crystal  space group  system  functional  remark  result  experimental value
zinc-blende gallium nitride  F-43m  point defect Ir<sub>Ga</sub>, substituted fraction x = 1/16  PET-OMat-S (machine-learned potential)  -  substitution energy 5.27 eV  -
GaNb<sub>4</sub>Sb<sub>2</sub>  I4/mcm  (101)-oriented surface, slab thickness = 6.7 Å  HISS  -  work function 4.10 eV  -
Ta5Nb6Pd  Immm  neutral Ta vacancy (site 2 of 3), 24-atom cell, from the pure elements  SevenNet-l3i5 (machine-learned potential)  -  defect formation energy 2.10 eV  -
Hf<sub>2</sub>ScLiO<sub>6</sub>  R3  point defect Cd<sub>Li</sub>, substituted fraction x = 1/4  DFT (PBEsol)  -  substitution energy 4.38 eV  -
Ga2AlAs3  Cc  (010) surface, 10.4 Å film  HISS+SOC  -  ionization potential 5.70 eV  -
In<sub>4</sub>AgMg<sub>5</sub>  P4/mmm  (110)-oriented surface, slab thickness = 9.2 Å  HSE06 hybrid DFT  -  density of states within about 0.2 eV of the Fermi level 0.365 states/eV per atom  -
HgMnRb<sub>2</sub>Cl<sub>6</sub>  R-3  -  HSE06 hybrid DFT  not the ground state; doubtful  hole mass (harmonic mean over directions) 0.577 m_e  -
GaTi<sub>4</sub>C<sub>2</sub>S  P-6m2  (11-20)-oriented surface, slab thickness = 7.8 Å  r2SCAN meta-GGA  -  work function 3.32 eV  -
Pd<sub>2</sub>Ta  Immm  point defect Cr<sub>Pd</sub>, substituted fraction x = 1/18  r²SCAN+rVV10  -  density of states within about 0.4 eV of the Fermi level 0.579 states/eV per atom; spin polarisation near the Fermi level -1.02 %; net spin moment of the cell 4.101 μB; largest spin moment on one atom 3.532 μB  -
Sb<sub>2</sub>SeTe<sub>2</sub>  P2/m  two-dimensional structure, 2L  HSE06+D3  -  calculated band gap 0.73 eV  bulk Sb2SeTe2 (R-3m): band gap 0.34 eV (296 K, optical transmission)
GaZnCoRh  F-43m  -  AM05  -  density of states within about 0.4 eV of the Fermi level 0.638 states/eV per atom  -
ordered Ba<sub>2.5</sub>Ca<sub>0.5</sub>Mg<sub>2</sub>  P4/mmm  (110)-oriented surface, slab thickness = 12.2 Å  DFT (PBEsol)  -  density of states within about 0.2 eV of the Fermi level 1.226 states/eV per atom  -
SnGeBi<sub>4</sub>Te<sub>8</sub>  P2/m  two-dimensional structure, 1 monolayer  r²SCAN+rVV10  -  hole mass (harmonic mean over directions) 0.426 m_e  -
CuIr<sub>2</sub>Sr<sub>2</sub>Si<sub>3</sub>  Amm2  (010)-oriented surface, slab thickness = 10.5 Å  DFT-LDA  -  work function 3.24 eV  -
GaGe2Bi  -  (110) film, about 8 Å thick, with Sb for the outermost Bi  DFT (PBEsol)  -  density of states within about 0.2 eV of the Fermi level 0.235 states/eV per atom  -
AlPt<sub>2</sub>Ti  P4/mmm  (110)-oriented surface, slab thickness = 8.0 Å  HSE06 hybrid DFT  -  calculated band gap 0.00 eV  -